Calculated properties

We ran PBEsol on V5Cr4 [I4/mmm] and found that its ΔHf is -0.08 eV per atom.
We ran LDA on B2 CoFe [Pm-3m] (+4.5% biaxial (110) strain at constant perpendicular cell length) and found that its orbital moment m_orb of the most strongly magnetic element is 0.059 μ_B, its strain energy Es is 65.61 meV atom⁻¹ and its mean in-plane stress (negative in compression) is 19.85 GPa.
When Rh7Co [I4/mmm] is calculated with PBEsol, the ΔHf is 0.03 eV per atom.
As measured, unstrained Ta2O5 (Pmmm) has a volume of 12.73 Å³/atom (diffraction). We ran SevenNet-l3i5 (machine-learned potential) on Ta2O5 [C2/m] (under uniaxial strain of -2.4% in the [100] direction) (remark: doubtful: it relaxed to a cell whose proportions differ from the given one's by over 8%) and found that its average volume per atom is 18.2 Å3/atom.